Computed values

Task: estimate the PBEsol result for a (101̄0)-oriented surface of In₃PAs₂ in #164 (6.8 Å thin film).
Answer: vacuum work function 4.59 eV

Task: estimate the PBEsol result for Al on the Ga site (Al_Ga) in Pd₅GaP in #123 (1 in every 4 substituted).
Answer: energy of substitution -0.65 eV

Task: estimate the OFR2 result for a neutral Mn vacancy (V_Mn) in Mn₂SCl₂ in #12 (30-atom supercell).
Answer: net spin magnetisation per cell 3 μB and max. atomic spin moment ms 4.358 μB

Task: estimate the r2SCAN result for a neutral Al-on-Mo antisite (Al_Mo) in Ti₄MoAl₃ in #123 (32-atom supercell).
Answer: max. displacement of host atoms 0.126 Å

Q: What does SOGGA11 give for Mn₂Fe₂PdPt₅Ni₆ in #42 (remark: doubtful: it includes the strain energy of another functional's geometry)?
A: The ΔE_mix vs. Pmmm MnFePt₃Ni₃ and Pmmm MnFePd₃Ni₃ is 0.031 meV/atom.

Task: estimate the LDA result for Ni₄SnSiO₈ in #216 (remark: doubtful: it includes the strain energy of another functional's geometry).
Answer: formation energy -1.42 eV atom⁻¹

Task: estimate the LDA result for V16ON in Cmmm (remark: doubtful: it includes the strain energy of another functional's geometry).
Answer: formation energy -0.53 eV atom⁻¹

Task: estimate the HSE06 result for a neutral S-on-Te antisite (S_Te) (site 2 of 3) in Zn₆SSe₂Te₃ in #8 (24-atom supercell).
Answer: average nearest-neighbor outward relaxation at the defect site -0.195 Å and max. displacement of host atoms 0.230 Å

Q: What does N12 give for Co on the Pd site (Co_Pd) (site 1 of 5) in MgHf₃Pd₁₂ in #123 (1 in every 24 substituted) (remark: doubtful)?
A: The N(E) within ~0.4 eV of EF is 0.376 states/eV per atom.

Task: estimate the rev-vdW-DF2 result for a neutral Sc-on-Al antisite (site 3 of 4) in ScAl2N3 in P3m1 (48-atom cell, from the pure elements) (remark: doubtful: it includes the strain energy of another functional's geometry).
Answer: ΔEf -0.22 eV

Task: estimate the HSE06 result for MgHOF in #62.
Answer: cell parameter a 10.11 Å, cell length b 3.087 Å and c lattice constant 4.648 Å
As measured, MgHOF (Pnma) has a = 10.13, b = 3.072, c = 4.676 Å (diffraction, on the paper's own axes).

Task: estimate the PET-MAD-S 1.6 (machine-learned potential) result for Nb2Pt3 in Immm.
Answer: formation energy -0.70 eV atom⁻¹

Task: estimate the MS-PBEl result for Ba₄Zn₂PNAs₂ in #6.
Answer: cell volume per atom 29.4 Å^3/atom

Task: estimate the HSEsol result for V₅Al in #65.
Answer: θD from the mean sound velocity 486.2 K

Task: estimate the PBEsol result for TiWNi2Si2 in P21/m.
Answer: cell volume per atom 12.6 Å^3/atom

Task: estimate the EAM (force field) result for AuAl8 in I4/mmm.
Answer: bulk modulus B0 81 GPa

Task: estimate the HSE06 result for the (100) surface of LaAg4Al2 in I4/mmm (10.4 Å film) (remark: doubtful: it includes the strain energy of another functional's geometry).
Answer: surface energy γ 1.04 J m⁻²

Task: estimate the PBEsol result for a (100)-oriented surface of Bf-TiB (6.5 Å thin film).
Answer: vacuum work function 3.85 eV

Task: estimate the PBEsol result for a (101̄0)-oriented surface of ZrAuIn in #189 (12.4 Å thin film).
Answer: surface energy γ 1.62 J m⁻²

Q: What does vdW-DF-C09 give for La on the Hf site (La_Hf) in Hf₃TiS₈ in #166 (1 in every 12 substituted) (remark: doubtful: it includes the strain energy of another functional's geometry)?
A: The energy of substitution is 1.31 eV.

Task: estimate the PBEsol result for a (110)-oriented surface of Co₄PtNi in #25 (6.2 Å thin film).
Answer: vacuum work function 5.26 eV

Q: What does HSE06 give for a neutral W-on-Ta antisite (site 1 of 2) in V2WTa2C5 in R3m (40-atom cell) (remark: doubtful: the cells may differ in a second way, such as a distortion that only some of them made, so their differences needn't come from the stated change)?
A: The N(E) within ~0.4 eV of EF is 0.344 states/eV per atom.

Q: What does PBEsol+DMFT give for Cr on the Ca site (Cr_Ca) (10-fold site) in Ca₃SiO in #74 (4.17% Cr-doped)?
A: The long-time d-shell moment in the paramagnet (maximum over sites) is 4.622 μB and the largest instantaneous d-shell magnetic moment is 4.668 μB.

Task: estimate the r²SCAN+D3(BJ) result for Br on the S site (Br_S) (site 2 of 2) in Hf₃TiS₄Se₄ in #164 (1 in every 12 substituted).
Answer: theoretical electronic gap between occupied and empty levels 0.000 eV